First-principles data

We ran GW (G0W0@HSE06) on AgI [#67] and found that its calculated band gap is 3.54 eV. In the lab, AgI (P63mc) shows a band gap of 2.8 eV. When GaY3Zn2 [#123] is calculated with DFT (PBEsol), the incompressibility is 69 GPa. When AuPd3 [#25] is calculated with MACE-MPA-0 (machine-learned potential), the atomic volume is 16.3 Å³ per atom. When ordered CuGaSe1.5Te0.5 [#5] (+1.2% shear strain between [100] and [010]) is calculated with DD-r²SCANH+SOC, the calculated Eg^dir is 1.137 eV. We ran r2SCAN meta-GGA on P2YZr [#166] and found that its atomic volume is 20.4 Å³ per atom. When AgSb3 [#123] (on the lattice of AgIn3) is calculated with WC, the N(E) within ~0.2 eV of EF is 0.515 states/eV per atom and the Fermi velocity averaged over the Fermi surface is 8.810 10⁵ m/s. We ran DFT-LDA on ordered CdSi0.5Ge0.5P0.5Sb0.5As [#1] and found that its hole effective mass mh* harmonically averaged over directions is 0.076 mₑ and its frequency of the highest optical mode at Γ in the computed cell is 440.3 cm^-1. We ran HSE06 hybrid DFT on ordered In0.25Ga0.75Sb0.75As0.25 [#25] and found that its calculated band gap is 0.22 eV.